First-principles data

compound & symmetry & system & method & remark & electron affinity [eV] & experiment \\
\hline
Sn3ZrSe8 & P-3m1, no. 164 & two-dimensional (2D) nanosheet, 2 layers thick & HSEsol & - & 5.77 & - \\
ordered Zr0.5Ti0.5O2 & Pmma, no. 51 & (100) facet, 7.8 Å thick & DFT-LDA & - & 4.64 & - \\
InSc2N3 & I4/mmm, no. 139 & (110) facet, 4.5 Å thick & DFT (PBE) & - & 2.99 & - \\
BiSb5Te9 & Cm & sheet, 1 layer & r²SCAN+D4 & - & 4.21 & - \\
AlGa2B3N6 & Cm & (010) surface, 12.9 Å film & DFT-LDA & doubtful: the cells may differ in a second way, such as a distortion that only some of them made, so their differences needn't come from the stated change & 3.35 & - \\
MgPb2SeTe2 & I4mm, no. 107 & (110) facet, 6.3 Å thick & r2SCAN meta-GGA & - & 3.71 & - \\
ordered HfS1.5Se0.5 & Cm, no. 8 & two-dimensional (2D) nanosheet, layer number N = 1 & PBE+D3(BJ) & - & 5.13 & - \\
Cd2Zn3S3Se2 & R3m & (11-20) surface, 6.0 Å film & revTPSS & - & 3.65 & - \\
chalcopyrite copper aluminum disulfide & I-42d, no. 122 & (110) facet, 7.5 Å thick & r²SCAN+D3(BJ) & - & 3.64 & - \\
NbBiSn2O6 & R3, no. 146 & two-dimensional (2D) nanosheet, 2 layers thick & rev-vdW-DF2 & doubtful & 3.28 & - \\
BiLaO2I2 & P4mm, no. 99 & two-dimensional (2D) nanosheet, layer number N = 1 & r²SCAN+rVV10 & doubtful & 4.75 & - \\
indium arsenide & - & thin (110)-oriented layer, thickness t ≈ 9 Å & DFT (PBE) & - & 4.00 & - \\
ordered Hf0.5Ti0.5O2 & P2/c, no. 13 & (001) facet, 7.7 Å thick & DFT (PBE) & - & 3.77 & - \\
AlInS3 & Cm, no. 8 & two-dimensional (2D) nanosheet, layer number N = 1 & revPBE+D3 & doubtful & 5.14 & - \\
SiO2 & - & (0001) film, about 13 Å thick, with S for the outermost O & DFT (PBEsol) & - & 4.21 & - \\
wurtzite CdSe & P63mc & (10-10) surface, 11.2 Å film & DFT (PBEsol) & - & 4.56 & CdSe (P63mc): electron affinity 4.95 eV (approximate value) \\
beta-indium monoselenide & - & two-dimensional (2D) nanosheet, 3 layers thick & r²SCAN+D3(BJ) & - & 4.60 & InSe (layered, R3m): electron affinity 4.45 eV (few layers) \\
AlBAs2 & R3m, no. 160 & (11-20) facet, 7.4 Å thick & revPBE+D3(BJ) & - & 4.29 & - \\
ordered Ge0.5Si0.5O2 & C2, no. 5 & (001) facet, 6.3 Å thick & DFT (PBEsol) & - & 5.08 & - \\
InN & - & (10-10) film, about 12 Å thick & DFT (PBEsol) & - & 4.97 & - \\
ordered Bi2Te1.5Se1.5 & - & neutral Te-on-Se antisite defect (Te_Se) (3-fold site) in a sheet, 20-atom simulation cell & DFT (PBE) & doubtful & 4.72 & - \\
chalcopyrite lithium indium telluride & I-42d, no. 122 & (110) facet, 11.5 Å thick & DFT (PBE) & - & 3.96 & - \\
stannous fluoride & P41212, no. 92 & (001) facet, 6.4 Å thick & DFT (PBE) & - & 2.73 & - \\
ordered AlTe0.5Se0.5 & - & P replacing Se (P_Se) in a sheet, site fraction 1/9 & DFT (PBEsol) & doubtful & 5.11 & - \\